Simulation summary

DFT (PBEsol) predicts that ordered Cd0.5Zn0.5O (11-20) (P3m1, no. 156) (5.1 Å film) has an IP of 5.8 eV.
DFT (PBE) predicts that ordered CsBr0.5Cl0.5 (11-20) (R-3m, no. 166) (7.5 Å film) has an IP of 5.2 eV.
PBE+D3(BJ) gives ordered Ge0.5Si0.5O2 (010) (Cmmm, no. 65) (12.3 Å film) an IP of 7.8 eV.
HSE06@PBE gives the (0001) surface of A-type Y2O3 (P-3m1) (11.8 Å film) an IP of 7.6 eV.
DFT (PBE) predicts that GeSiCSn (11-20) (R3m, no. 160) (3.8 Å film) has an IP of 4.9 eV.
DFT (PBEsol) gives alpha-GeTe (11-20) (R3m, no. 160) (6.2 Å film) an IP of 4.8 eV.
DFT (r2SCAN) predicts that the (11-20) surface plane of potassium lutetium sulfide KLuS2 (R-3m, no. 166) (8.0 Å film) has an IP of 4.9 eV.
PBE+D3(BJ) gives a two-dimensional (2D) nanosheet of gallium sulfide GaS (R-3m, no. 166) (3 layers) an IP of 5.8 eV. In experiments on GaS (P63/mmc), the ionisation energy is 6.5 eV.
HSEsol predicts that the (11-20) surface of PbSnSeTe (R3m) (4.4 Å film) has an IP of 5.0 eV.
rSCAN predicts that a V_Te^{×} center (site 1 of 6) in a sheet of Bi3SbTe6 (20-atom cell) has an IP of 5.0 eV.
PBE+D3(BJ) predicts that a two-dimensional (2D) nanosheet of ordered W0.5Mo0.5Se1.5Te0.5 (P2/m, no. 10) (2 layers) has an IP of 5.2 eV.
DFT (PBE) gives a (110)-oriented slab of cesium iodide CsI (about 11 Å thick, with K for the outermost Cs) an IP of 5.4 eV.
DFT (r2SCAN) predicts that GeSiN2O (001) (P21, no. 4) (9.6 Å film) has an IP of 6.7 eV.
DFT (PBE) predicts that the (100) surface of CdZn2S3 (I-4m2) (7.9 Å film) has an IP of 6.0 eV.
DFT-LDA gives a two-dimensional (2D) nanosheet of orthorhombic GeS (Pnma, no. 62) (1 layer) an IP of 5.3 eV. Experimentally, GeS (orthorhombic layered, Pnma) has an ionisation energy of 5.74 eV (XPS).
RPBE+D3 gives a two-dimensional (2D) nanosheet of BiSb3Se2Te4 (Cm, no. 8) (2 layers) (remark: doubtful) an IP of 4.7 eV.